Crystal	Space group	Case	experiment	Method	Remark	Result
Ge2N2O	-	(110) surface slab, t ≈ 9 Å, outermost N atoms replaced with P	-	HSEsol	-	calculated smallest direct gap 1.231 eV
GaInN2(11-20) surface	R-3m	film thickness 9.5 Å	-	PBE	-	work function 4.71 eV
Sn2Ge2S3Te	Pm	-	-	rev-vdW-DF2	-	hole mass (harmonic mean over directions) 0.356 m_e
Fe2CoPt	Immm	(010) surface, 8.5 Å film	-	r2SCAN	-	work function 4.91 eV
defect chalcopyrite cadmium gallium selenide	I-4	-	a = 5.7 Å (thiogallate type (defect chalcopyrite)), density = 5.32 g/cm³ (defect chalcopyrite)	r2SCAN	-	lattice constant a 5.814 Å; lattice constant c 10.81 Å; density 5.158 g/cm³; mean distance to the nearest neighbour 2.455 Å; mean distance from Ga to its 4 nearest neighbours 2.422 Å
Ge5Si9	Imm2	-	-	PBEsol	-	calculated widest gap near the Fermi level 0.208 eV; calculated gap between filled and empty levels 0.208 eV
Cu2ZrP2	P-3m1	-	-	LDA	doubtful: it includes the strain energy of another functional's geometry	formation energy -0.74 eV/atom
Ru2SnSeS2	Pc	-	-	PET-MAD-S 1.6 (machine-learned potential)	-	lowest optical phonon at the zone centre (negative if imaginary) 107.4 cm⁻¹
HfTi4N5	Immm	-	Ti0.8Hf0.2N (alloy, Fm-3m): Young's modulus = 447 GPa (film, Berkovich nanoindentation)	PET-MAD-S 1.6 (machine-learned potential)	-	shear modulus (Hill average) 147.3 GPa; Young's modulus (Hill average) 367.4 GPa; Poisson's ratio (Hill average) 0.247; longitudinal speed of sound in a polycrystal 7.754 km/s; transverse speed of sound in a polycrystal 4.494 km/s; elastic Debye temperature 688.8 K
Ga3N2P	P6_3mc	-	-	PBEsol	-	density of states within about 0.4 eV of the Fermi level 0.067 states/eV per atom
Bi2Sb2SeTe5	C2/m	2D form, layer count 1	-	r2SCAN+D3(BJ)	-	electron affinity 4.40 eV
Zr2NbCN2(010) surface	Imm2	film thickness 4.5 Å	-	LDA	-	density of states within about 0.2 eV of the Fermi level 0.433 states/eV per atom